Computed values

We ran r2SCAN meta-GGA on a Ge$_\text{Si}$ center (site 1 of 3) in Co$_2$Ni$_3$Si$_{10}$ (I4/mmm) (5% Ge doping) and found that its a is 3.786 angstrom, its length of lattice vector c is 26.75 angstrom, its ⟨d$_{NN}$⟩ (dopant site, 10-fold coordination) is 2.553 angstrom and its lattice volume change on a per-atom basis is 0.755 %.
We ran r2SCAN meta-GGA on CsKNa2Te2 (P4mm) and found that its a is 5.209 angstrom and its length of lattice vector c is 8.448 angstrom.
We ran r2SCAN meta-GGA on Cs$_2$Hg$_3$Sn$_2$S$_8$ (P-1) and found that its a is 6.866 angstrom, its b is 8.031 angstrom, its length of lattice vector c is 9.337 angstrom, its crystallographic density D$_x$ is 4.942 g cm⁻³, its mean nearest-neighbor separation is 2.561 angstrom and its mean interatomic distance between cesium and its 9 nearest neighbouring atoms is 3.822 angstrom. Experimentally, it has a = 6.803 Å (on the paper's own axes) and a density of 5.207 g/cm³ (triclinic, X-ray).
We ran r2SCAN meta-GGA on a Hf$_\text{Mg}$ center in wurtzite magnesium selenide (P6$_3$mc) (1 of 24 replaced) and found that its a is 4.236 angstrom, its length of lattice vector c is 6.807 angstrom, its ⟨d$_{NN}$⟩ (dopant site, 4-fold coordination) is 2.660 angstrom and its lattice volume change on a per-atom basis is 0.550 %.
When BaAg$_2$GeSe$_4$ (I222) is calculated with r2SCAN meta-GGA, the a is 7.045 angstrom, the b is 7.389 angstrom and the length of lattice vector c is 8.335 angstrom. As measured, BaAg2GeSe4 (I222) has a = 7.058, b = 7.263, c = 8.253 Å (single crystal, single-crystal X-ray diffraction, on the paper's own axes).
We ran r2SCAN meta-GGA on a Lu$_\text{Sn}$ center in Ta$_3$Sn (Pm-3n) (1 of 8 replaced) and found that its a is 5.303 angstrom, its ⟨d$_{NN}$⟩ (dopant site, 12-fold coordination) is 2.990 angstrom and its lattice volume change on a per-atom basis is 0.599 %.
When a Cr$_\text{Mo}$ center in A15 Mo$_3$Al (1 of 24 replaced) is calculated with r2SCAN meta-GGA, the a is 4.933 angstrom, the ⟨d$_{NN}$⟩ (dopant site, 14-fold coordination) is 2.847 angstrom and the lattice volume change on a per-atom basis is -0.780 %.
We ran r2SCAN meta-GGA on a Sn$_\text{As}$ center in VPd$_5$As (P4/mmm) (1 of 4 replaced) and found that its a is 3.959 angstrom, its length of lattice vector c is 7.036 angstrom, its ⟨d$_{NN}$⟩ (dopant site, 8-fold coordination) is 2.600 angstrom and its lattice volume change on a per-atom basis is 1.663 %.